Within GGA-PBE, Ga3PAs2 (Imm2) (-0.75% [001] uniaxial strain) is found to have a lattice constant a of 4.014 Å, a lattice constant b of 12.04 Å, a lattice constant c of 5.619 Å, a density of 4.769 g/cm³, a mean distance to the nearest neighbour of 2.419 Å and a shortest distance from As to its first shell of neighbours of 2.471 Å.
Within GGA-PBEsol, chalcopyrite MgSiN2 (I-42d) is found to have a lattice constant a of 4.609 Å, a lattice constant c of 7.991 Å, a density of 3.146 g/cm³, a mean distance to the nearest neighbour of 1.839 Å, a shortest distance from Mg to its first shell of neighbours of 2.097 Å and a longest distance from Mg to its first shell of neighbours of 2.097 Å. In experiments on MgSiN2 (Pna21), the density is 3140 kg/m³ (ceramic, 300 K).
Al2GaIn4P7 (R3m) was studied in GGA-PBE, where its lattice constant a equals 4.074 Å, its lattice constant c equals 70.04 Å, its density equals 3.958 g/cm³ and its mean distance to the nearest neighbour equals 2.457 Å.
Within GGA-PBE, Co10LaNd (Pmmm) is found to have a lattice constant a of 3.943 Å, a lattice constant b of 5.006 Å and a lattice constant c of 8.751 Å.
Within GGA-PBE, WHfO4 (Pc) is found to have a lattice constant a of 5.062 Å, a lattice constant b of 5.069 Å, a lattice constant c of 5.332 Å, a density of 10.59 g/cm³, a mean distance to the nearest neighbour of 2.059 Å and a β of the conventional cell of 102.2 °.
Within GGA-PBEsol, ordered Sn0.5Si0.5O2 (Cmmm) ((001) in-plane biaxial strain of -1%) is found to have a lattice constant a of 6.212 Å, a lattice constant b of 6.371 Å, a lattice constant c of 2.977 Å, a density of 5.942 g/cm³, a mean distance to the nearest neighbour of 1.831 Å and a shortest distance from Si to its first shell of neighbours of 1.743 Å.
orthorhombic NiGe (-1.6% [100] uniaxial strain) was studied in GGA-PBEsol, where its lattice constant a equals 5.229 Å, its lattice constant b equals 3.473 Å, its lattice constant c equals 5.742 Å, its density equals 8.365 g/cm³, its mean distance to the nearest neighbour equals 2.317 Å and its shortest distance from Ni to its first shell of neighbours equals 2.317 Å. In experiments on NiGe (Pnma), a = 5.381, b = 3.428, c = 5.811 Å (diffraction, on the paper's own axes).
WNbTa2C4 (P-6m2) ((0001) in-plane biaxial strain of -1%) was studied in r²SCAN, where its lattice constant a equals 2.983 Å, its lattice constant c equals 11.49 Å, its density equals 12.87 g/cm³, its mean distance to the nearest neighbour equals 2.222 Å, its shortest distance from C to its first shell of neighbours equals 2.199 Å and its longest distance from C to its first shell of neighbours equals 2.285 Å.
Within GGA-PBEsol, Ti2BiNaO6 (C2/m) is found to have a lattice constant a of 10.80 Å, a lattice constant b of 5.399 Å, a lattice constant c of 5.628 Å, a density of 4.621 g/cm³, a mean distance to the nearest neighbour of 1.936 Å and a β of the conventional cell of 111.9 °. In experiments on Na0.5Bi0.5TiO3 (alloy, rhombohedral perovskite, R3c), the density is 6.01 g/cm³ (ceramic, X-ray density, powder XRD Rietveld).
Within GGA-PBE, ordered LiTa0.5Nb0.5O3 (R-3) (+4.5% [0001] uniaxial strain) is found to have a lattice constant a of 5.141 Å, a lattice constant c of 14.48 Å, a density of 5.769 g/cm³, a mean distance to the nearest neighbour of 2.006 Å, a shortest distance from Ta to its first shell of neighbours of 2.014 Å and a longest distance from Ta to its first shell of neighbours of 2.014 Å.
ordered InGa0.5Al0.5O3 (Cm) ((001) in-plane biaxial strain of -3%) was studied in GGA-PBEsol, where its lattice constant a equals 11.90 Å, its lattice constant b equals 3.104 Å, its lattice constant c equals 6.043 Å, its density equals 6.314 g/cm³, its mean distance to the nearest neighbour equals 1.906 Å and its shortest distance from In to its first shell of neighbours equals 2.027 Å.
Sn2SrPbO6 (P4/mmm) was studied in GGA-PBEsol, where its lattice constant a equals 4.070 Å, its lattice constant c equals 8.140 Å, its density equals 7.739 g/cm³ and its mean distance to the nearest neighbour equals 2.200 Å.
LuCr2Co2B (Cmm2) was studied in GGA-PBE, where its lattice constant a equals 4.994 Å, its lattice constant b equals 8.821 Å and its lattice constant c equals 6.773 Å.
Ti2CN (P4/mmm) (at a pressure of 4 GPa) was studied in GGA-PBEsol, where its lattice constant a equals 2.989 Å, its lattice constant c equals 4.232 Å, its density equals 5.348 g/cm³, its mean distance to the nearest neighbour equals 2.113 Å, its shortest distance from N to its first shell of neighbours equals 2.113 Å and its longest distance from N to its first shell of neighbours equals 2.116 Å.
Within GGA-PBEsol, calcite-type AlBO3 (R-3c) ((0001) in-plane biaxial strain of -1.5%) is found to have a lattice constant a of 4.410 Å, a lattice constant c of 13.85 Å, a density of 3.665 g/cm³, a mean distance to the nearest neighbour of 1.482 Å, a shortest distance from Al to its first shell of neighbours of 1.908 Å and a longest distance from Al to its first shell of neighbours of 1.908 Å. Experiment gives unstrained AlBO3 (R-3c) a = 4.464, c = 13.745 Å (diffraction).
Within GGA-PBE, NiPtFe2 (P2/m) ((001) in-plane biaxial strain of +1.5%) is found to have a lattice constant a of 4.533 Å, a lattice constant b of 2.703 Å, a lattice constant c of 4.495 Å, a density of 11.64 g/cm³, a mean distance to the nearest neighbour of 2.622 Å and a shortest distance from Fe to its first shell of neighbours of 2.622 Å.
PbCs2O3 (Cmc21) was studied in GGA-PBE, where its lattice constant a equals 11.60 Å, its lattice constant b equals 7.901 Å, its lattice constant c equals 6.185 Å, its density equals 6.107 g/cm³, its mean distance to the nearest neighbour equals 2.436 Å and its shortest distance from O to its first shell of neighbours equals 2.061 Å. In the lab, it shows a = 11.32, b = 7.84, c = 6.05 Å (on the paper's own axes).
Within GGA-PBE, Ti2NbHf3C6 (C2/m) ((001) in-plane biaxial strain of +0.5%) is found to have a lattice constant a of 16.64 Å, a lattice constant b of 3.215 Å, a lattice constant c of 5.523 Å, a density of 9.469 g/cm³, a mean distance to the nearest neighbour of 2.245 Å and a shortest distance from Ti to its first shell of neighbours of 2.211 Å.
Within GGA-PBEsol, HfMoN2 (P-6) is found to have a lattice constant a of 5.213 Å, a lattice constant c of 5.786 Å, a density of 11.06 g/cm³ and a mean distance to the nearest neighbour of 2.081 Å.
Within PBE+U, WCoMn2O6 (R3) is found to have a lattice constant a of 5.312 Å and a lattice constant c of 14.41 Å.
ZnPb2Se3 (I4/mmm) was studied in rev-vdW-DF2, where its lattice constant a equals 4.281 Å, its lattice constant c equals 17.37 Å, its density equals 7.476 g/cm³ and its mean distance to the nearest neighbour equals 2.673 Å.
Within GGA-PBEsol, MgZn2O3 (Imm2) (-1.6% biaxial strain in the (001) plane) is found to have a lattice constant a of 3.184 Å, a lattice constant b of 9.514 Å, a lattice constant c of 4.638 Å, a density of 4.799 g/cm³, a mean distance to the nearest neighbour of 1.962 Å and a shortest distance from Mg to its first shell of neighbours of 1.955 Å.
Ni4Co2FeMn (Pmm2) (+1% [001] uniaxial strain) was studied in GGA-PBEsol, where its lattice constant a equals 3.464 Å, its lattice constant b equals 3.480 Å, its lattice constant c equals 7.061 Å, its density equals 9.041 g/cm³, its mean distance to the nearest neighbour equals 2.451 Å and its shortest distance from Co to its first shell of neighbours equals 2.450 Å.
Within GGA-PBE, AlFeLa2O6 (P4/mmm) is found to have a lattice constant a of 5.419 Å, a lattice constant c of 3.790 Å, a density of 6.814 g/cm³ and a mean distance to the nearest neighbour of 2.055 Å.